{"compound": "orthorhombic Y-Ir-Cu compound Y₂Ir₂Cu", "space_group": "Immm, No. 71", "system": "in the Y₂Ir₂Ag lattice", "method": "PBEsol", "D(E) averaged from about 0.2 eV below to about 0.2 eV above E_F [states/eV per atom]": 0.555, "intraband plasma frequency ω_p (isotropic average) [eV]": 3.754, "mean ρ_0 × λ over crystal directions [10⁻¹⁶ Ω m²]": 17.34}
{"compound": "SbOF", "space_group": "P21", "method": "mTASK", "theoretical VBM–CBM gap [eV]": 4.5}
{"compound": "rhombohedral Zr₃BN", "space_group": "R3̄, No. 148", "method": "PBEsol", "bulk modulus B [GPa]": 172}
{"compound": "tetragonal Y-Pd-Ag compound Y₃PdAg₂", "space_group": "P4/mmm, No. 123", "system": "under 0.5 GPa", "method": "LDA", "D(E) averaged from about 0.2 eV below to about 0.2 eV above E_F [states/eV per atom]": 0.726}
{"compound": "tetragonal CaZnSi₂N₄", "space_group": "I4̄, No. 82", "method": "PBEsol", "min. optical phonon freq. at Γ (imag. as negative) [1/cm]": 172.2, "mean clamped-ion dielectric constant": 5.385, "long-wavelength index of refraction (isotropic average)": 2.321, "signed birefringence (n_ε − n_ω)": -0.049}
{"compound": "Ta2ZnAl", "space_group": "Amm2", "method": "BEEF-vdW", "theoretical VBM–CBM gap [eV]": 0.0}
{"compound": "trigonal magnesium cadmium zinc selenide Mg₂CdZn₃Se₆", "space_group": "P3m1, No. 156", "method": "MACE-MPA-0 (machine-learned potential)", "cell volume per atom [A^3/atom]": 21}
{"compound": "tetragonal Mo-Cu compound Mo₂Cu", "space_group": "I4/mmm, No. 139", "method": "PET-MAD-S 1.6 (machine-learned potential)", "remark": "without LO-TO splitting", "ω_max(Γ) [1/cm]": 274}
{"compound": "NaFeO6I", "space_group": "P312", "method": "HSE06", "ΔH_f [eV/atom]": -0.9}
{"compound": "monoclinic CaGa₂S₂Te₂", "space_group": "C2, No. 5", "method": "rVV10", "remark": "doubtful: it includes the strain energy of another functional's geometry", "ΔH_f [eV/atom]": -0.9}
{"compound": "ScNbIn", "space_group": "I4mm", "method": "PBEsol", "remark": "doubtful: the cell is unstable against strain in DFT", "elastic stiffness c11 [GPa]": 70.66, "elastic stiffness c12 [GPa]": 158.0, "elastic stiffness c13 [GPa]": 97.24, "elastic stiffness c33 [GPa]": 102.9, "elastic stiffness c44 [GPa]": 95.98}
{"compound": "tetragonal Cu-Ga compound Cu₈Ga", "space_group": "I4/mmm, No. 139", "method": "HSE06", "cell volume per atom [A^3/atom]": 12}
{"compound": "BaPb2F6", "space_group": "Immm", "system": "at 7.5 GPa", "method": "HSE06+BSE", "electron–hole binding energy of the lowest direct excitonic state [eV]": 1.000, "E_X (lowest bright state) [eV]": 5.232, "n_BSE(589 nm)": 1.907}
{"compound": "Co2FeAl", "space_group": "Fm-3m", "system": "-1% biaxial strain in the (001) plane", "method": "PBEsol", "D(E) averaged from about 0.2 eV below to about 0.2 eV above E_F [states/eV per atom]": 0.285, "mean Fermi velocity ⟨v_F⟩ [10⁵ m/s]": 5.893, "spin polarization near the Fermi level [%]": 51.00, "highest spin moment of any atom [μ_B]": 2.720, "elastic strain energy [meV/atom]": 1.780, "mean in-plane normal stress in the tension-positive convention [GPa]": -2.675, "observed": "CoFe0.5Al0.5 (Pm-3m): ordered moment 2.68 μB (film, 10 nm, for Fe, 300 K, XMCD sum rules)"}
{"compound": "rhombohedral indium aluminum phosphide In₄AlP₅", "space_group": "R3m, No. 160", "method": "GFN1-xTB (tight binding)", "remark": "without LO-TO splitting", "ω_max(Γ) [1/cm]": 372}
{"compound": "rhombohedral cesium hexafluoroosmate(V)", "space_group": "R3̄m, No. 166", "system": "+3.6% shear deformation between [11̄00] and [112̄0]", "method": "r2SCAN", "remark": "without LO-TO splitting", "ω_max(Γ) [1/cm]": 677}
{"compound": "cubic Zr-Ru-Sn compound ZrRu₂Sn", "space_group": "Fm3̄m, No. 225", "system": "+1% (001) biaxial strain", "method": "HISS", "min. optical phonon freq. at Γ (imag. as negative) [1/cm]": 187.6}
{"compound": "hexagonal Fr₆Se₂IBr", "space_group": "P6̄m2, No. 187", "system": "biaxially strained by +2% in the (0001) plane, cell otherwise fixed", "method": "r2SCAN", "min. optical phonon freq. at Γ (imag. as negative) [1/cm]": -31.06, "mean clamped-ion dielectric constant": 3.078, "long-wavelength index of refraction (isotropic average)": 1.754}
{"compound": "orthorhombic Pb₂Ge₃Si₃", "space_group": "Amm2, No. 38", "method": "SevenNet-0 (machine-learned potential)", "remark": "doubtful: it relaxed to a cell whose proportions differ from the given one's by over 8%", "polycrystalline shear modulus in the Voigt-Reuss-Hill approximation [GPa]": 11.85, "polycrystalline Young's modulus (Hill) [GPa]": 33.04, "frequency of the highest optical mode at Γ in the computed cell [1/cm]": 341.0, "Poisson's ratio ν_H in the Hill approximation": 0.394, "longitudinal wave speed c_L in a polycrystal [km s⁻¹]": 3.513, "transverse sound velocity v_t of the polycrystalline aggregate [km s⁻¹]": 1.470}
{"compound": "rock-salt lead(II) selenide", "method": "PBEsol", "polycrystalline shear modulus in the Voigt-Reuss-Hill approximation [GPa]": 29.43, "polycrystalline Young's modulus (Hill) [GPa]": 74.66, "elastic stiffness c11 [GPa]": 135.3, "elastic stiffness c12 [GPa]": 12.95, "elastic stiffness c44 [GPa]": 17.16, "Poisson's ratio ν_H in the Hill approximation": 0.268, "observed": "shear modulus 25.3 GPa (300 K, ultrasonic pulse-echo), Young's modulus 65.2 GPa (300 K, from measured sound speeds, ultrasonic pulse-echo), C11 117.8 GPa (cubic, single crystal, 298 K), C12 19 GPa (cubic), C44 16.42 GPa (rock salt, 195.8 K), Poisson's ratio 0.29 (300 K, from measured sound speeds, ultrasonic pulse-echo)"}
{"compound": "Li3NbS3Te", "space_group": "R3m", "method": "DSH", "theoretical min. direct gap [eV]": 4.596}
{"compound": "MoNi2", "space_group": "Fd-3m", "system": "on the lattice of NbNi2", "method": "PBEsol", "total magnetic moment per atom [μ_B/atom]": 0.0}
{"compound": "tetragonal Ba-Zn compound Ba₂Zn", "space_group": "I4/mmm, No. 139", "method": "OFR2", "ΔH_f [eV/atom]": -0.1}
{"compound": "MoP", "space_group": "P-6m2", "system": "+2% biaxial strain in the (11-20) plane, other dimensions held", "method": "HISS", "min. optical phonon freq. at Γ (imag. as negative) [1/cm]": 399.2}